DFT results

crystal & space group & case & method & remark & result & lab value \\
\hline
Ge3C2Si & P63/mmc & - & GGA-PBEsol & - & minimum optical phonon frequency ω_min at the Γ point (imaginary modes negative) -50.00 cm⁻¹ & - \\
GaAlAs2 & R3m & -1.6% biaxial strain in the (0001) plane & GGA-PBEsol & - & out-of-plane strain normal to (0001) 0.828 % & - \\
ordered W0.5Mo0.5S2 & - & nanosheet & GGA-PBEsol & - & ΔHf -0.76 eV per atom & - \\
Li-Au compound LiAu3 & I4/mmm & - & PET-OMAD-S (machine-learned potential) & - & volume per atom 15.9 Å³ per atom & LiAu3 (Pm-3m): volume = 15.68 Å³/atom (diffraction) \\
Mo-Co compound MoCo & P4/mmm & - & r²SCAN & - & net magnetization 0.78 Bohr magnetons per atom & - \\
In3P2As & P3m1 & -1% biaxial strain in the (0001) plane & HSE & - & computed smallest valence-to-conduction band gap at the same k-point 1.006 eV & - \\
GaAl2B3N6 & Cm & - & SevenNet-l3i5+D3(BJ) (machine-learned potential) & without LO-TO splitting & top zone-centre optical mode 1294 cm⁻¹ & - \\
lanthanum scandium aluminum oxide LaScAl2O6 & P-3m1 & +1% (10-10) biaxial strain & r²SCAN & - & volume per atom 11.9 Å³ per atom & - \\
Cs2CdSeSO6 & R3m & - & r²SCAN & - & average electron effective mass 0.66 m_e & - \\
GeSiN2O & Cc & Cc order with 71% unlike pairs & PBE+D3 & doubtful: it includes the strain energy of another functional's geometry & total energy with respect to the P21-ordered phase -2.001 meV/atom & - \\
CuCdPI & Pmm2 & P = 1 GPa & GGA-PBEsol & - & electronic DOS in a window of about ±0.2 eV centered on the Fermi energy 0.417 states/eV per atom; Fermi-surface average of vF 4.605 10⁵ m/s & - \\
indium gold oxide InAuO & P4/mmm & - & SevenNet-0 (machine-learned potential) & doubtful: it relaxed to a cell whose proportions differ from the given one's by over 8% & minimum optical phonon frequency ω_min at the Γ point (imaginary modes negative) -60.98 cm⁻¹ & - \\